Calculated properties

1. ScGaO₃ [R3̄, rhombohedral]: DFT (PBEsol) static dielectric constant κ 16.2
2. CrMnPt₄Al₂ [P4mm, tetragonal]: hybrid DFT (HSE06) (remark: doubtful: it includes the strain energy of another functional's geometry) formation energy per atom -0.92 eV/atom
3. Ag2BiPO6 [C2/m]: PET-MAD-S 1.6 (machine-learned potential) softest optical mode frequency at q = 0 (negative if unstable) -32.45 cm⁻¹
4. HfV₂SnS₈ [P2/m, monoclinic]: r2SCAN+D3(BJ) atomic volume 20.2 Å³/atom
5. In2GaSe2S [P3m1], +3.6% shear strain between [1-100] and [0001]: rev-vdW-DF2 conduction-band effective mass 0.07 mₑ
6. TiCo₂NiSi₅ [P3m1, trigonal]: MACE-MPA-0 (machine-learned potential) softest optical mode frequency at q = 0 (negative if unstable) 95.27 cm⁻¹
7. Co₇Al₂ [P3̄m1, trigonal]: DFT (PBEsol) crystallographic density Dx 7.879 g/cm^3, mean nearest-neighbour distance 2.407 Å, a 3.948 Å, unit cell dimension c 7.285 Å, d_avg (Co site to first-shell neighbours) 2.490 Å
8. Y₂WMoSi₂C [Cm, monoclinic], -1% uniaxial strain along [001]: DFT (r2SCAN) longest C bond length in the first coordination shell 2.013 Å, average Poisson strain 0.287 %
9. AgGaSe2 [Ama2]: DFT-LDA N(E) within ~0.4 eV of EF 0.181 states/eV per atom
10. Pb₄SSe₂Te [C2/m, monoclinic]: DFT (r2SCAN) atomic volume 30.0 Å³/atom
11. NbWMn4 [P-3m1]: MACE-MPA-0 (machine-learned potential) elastic constant C44 67.20 GPa, isotropic Poisson ratio (VRH) 0.343, longitudinal acoustic velocity (polycrystalline average) 5.361 km/s, isotropic aggregate VS 2.618 km/s, elastic Debye temperature θD 374.0 K
12. Ca₂MgAu₂ [Immm, orthorhombic]: hybrid DFT (HSE06) K0 49 GPa
13. ZrNb₄Co [P4/mmm, tetragonal]: LDA (VWN) N(E) within ~0.2 eV of EF 1.288 states/eV per atom
14. KLiNb₂Se₆ [R3, rhombohedral]: DFT-LDA atomic volume 26.7 Å³/atom
15. pyrochlore indium pyrosilicate, +3.6% shear strain between [001] and [110]: DD-r2SCANH computed smallest valence-to-conduction band gap at the same k-point 5.382 eV
16. SiP (silicon monophosphide) [P6₃mc, hexagonal]: rev-vdW-DF2 atomic volume 18.2 Å³/atom [measured: SiP (Cmc21): volume 20.64 Å³/atom (293 K, diffraction)]